Simulation summary

1. WMoO6 (space group Pmn21), sheet, 1 layer: GGA-PBE (remark: doubtful: it includes the strain energy of another functional's geometry) heat of formation -2.0 eV atom⁻¹
2. ordered BaZn₀.₇₅Cd₀.₂₅OSe (space group No. 6): MACE-MPA-0 (machine-learned potential) heat of formation -1.7 eV atom⁻¹
3. delafossite LaCuO2 (space group R-3m): r2SCAN+D4 heat of formation -2.5 eV atom⁻¹
4. Ta₂CN (space group No. 44): PET-MAD-S 1.6 (machine-learned potential) heat of formation -0.9 eV atom⁻¹
5. ordered PdGe₀.₅Si₀.₅ (space group No. 31): GGA-PBE (remark: doubtful: it includes the strain energy of another functional's geometry) heat of formation -0.5 eV atom⁻¹
6. InGa2N3 (space group Cm): GGA-PBEsol (remark: doubtful: it includes the strain energy of another functional's geometry) heat of formation -0.3 eV atom⁻¹
7. Ga4Te2SeS (space group P3m1): r²SCAN (remark: doubtful: it includes the strain energy of another functional's geometry) heat of formation -0.5 eV atom⁻¹
8. rock-salt zirconium(III) nitride: GGA-PBEsol heat of formation -2.0 eV atom⁻¹; vs experiment: formation enthalpy -365.3 kJ/mol, or -1.893 eV/atom (fcc metal lattice, 298 K)
9. alpha-PbO2-type GeO2 (space group Pbcn): MACE-MPA-0+D3(BJ) (machine-learned potential) heat of formation -1.9 eV atom⁻¹; vs experiment: GeO2 (amorphous): formation enthalpy -128.4 kcal/mol (298 K)
10. ordered Cd₀.₅Mg₀.₅Se (space group No. 26): GGA-PBEsol heat of formation -0.9 eV atom⁻¹
11. Na2LiN3C3O3 (space group Cm): MACE-MPA-0+D3(BJ) (machine-learned potential) heat of formation -1.1 eV atom⁻¹
12. Hf3Ge3N8 (space group Imm2): r²SCAN (remark: doubtful) heat of formation -0.8 eV atom⁻¹
13. Hf₃Ru₃BiP₂ (space group No. 174): GGA-PBEsol heat of formation -0.8 eV atom⁻¹
14. anti-NiAs-type niobium(III) nitride: GGA-PBE heat of formation -1.1 eV atom⁻¹; vs experiment: NbN (phase not stated): formation enthalpy -236.4 kJ/mol (298.15 K)
15. ordered In₀.₅Ga₀.₅Se₀.₂₅S₀.₇₅, 2D slab: PBE+D4 (remark: doubtful: it includes the strain energy of another functional's geometry) heat of formation -0.5 eV atom⁻¹
16. MoReS₄ (space group No. 8), 2D slab, 1 monolayer: PET-MAD-S 1.6 (machine-learned potential) (remark: doubtful: it includes the strain energy of another functional's geometry) heat of formation -0.7 eV atom⁻¹
17. indium(II) selenide (space group No. 160), 2D slab, 1 monolayer: PBE+D3(BJ) heat of formation -0.4 eV atom⁻¹
18. Hf₄N₃ (space group No. 139): MACE-MPA-0 (machine-learned potential) heat of formation -1.6 eV atom⁻¹
19. Nb₃N₅ (space group No. 63): GGA-PBE (remark: doubtful: it includes the strain energy of another functional's geometry) heat of formation -0.8 eV atom⁻¹
20. ordered Si₀.₁₂₅Ge₀.₈₇₅ (space group No. 215): GGA-PBE heat of formation 0.0 eV atom⁻¹
21. TlGaTeS (space group R3m), sheet, 1 layer: r2SCAN+SOC (remark: doubtful: it includes the strain energy of another functional's geometry) heat of formation -0.3 eV atom⁻¹
22. alpha-tin(II) oxide (space group No. 129): DFT-LDA (remark: doubtful: it includes the strain energy of another functional's geometry) heat of formation -1.4 eV atom⁻¹; vs experiment: formation enthalpy -285.8 kJ/mol, or -1.481 eV/atom (romarchite)
23. otavite (cadmium(II) carbonate): GGA-PBEsol heat of formation -1.4 eV atom⁻¹; vs experiment: formation enthalpy -750.6 kJ/mol (otavite, 298 K)
24. ordered InSb₀.₂₅As₀.₇₅ (space group No. 8): GGA-PBE heat of formation -0.2 eV atom⁻¹
25. MnP-type platinum monogermanide: PET-MAD-S 1.6 (machine-learned potential) heat of formation -0.5 eV atom⁻¹; vs experiment: formation enthalpy -90.79 kJ/mol, or -0.4705 eV/atom (direct synthesis calorimetry)
26. ordered HfSn₀.₅Si₀.₅O₄ (space group No. 25): r²SCAN (remark: doubtful: it includes the strain energy of another functional's geometry) heat of formation -2.9 eV atom⁻¹
27. Co₂Ag₂Al₃ (space group No. 8): GGA-PBE heat of formation -0.1 eV atom⁻¹
28. TiV₇Al₄C₄ (space group No. 6): SCAN (remark: doubtful: it includes the strain energy of another functional's geometry) heat of formation -0.6 eV atom⁻¹
29. ordered AgPTe₂.₅S₀.₅ (space group No. 5): PBE+D3 heat of formation 0.0 eV atom⁻¹
30. ordered In₀.₇₅Ga₀.₂₅Se₀.₃₇₅S₀.₆₂₅, 2D slab: GGA-PBEsol heat of formation -0.5 eV atom⁻¹
31. pyrite-type platinum diantimonide (space group No. 205): SevenNet-l3i5 (machine-learned potential) heat of formation -0.5 eV atom⁻¹; vs experiment: formation enthalpy -159.6 kJ/mol (powder, high-temperature direct synthesis calorimetry)
32. hexagonal gallium monotelluride, 2D slab, 1 monolayer: PBE+D3 heat of formation -0.3 eV atom⁻¹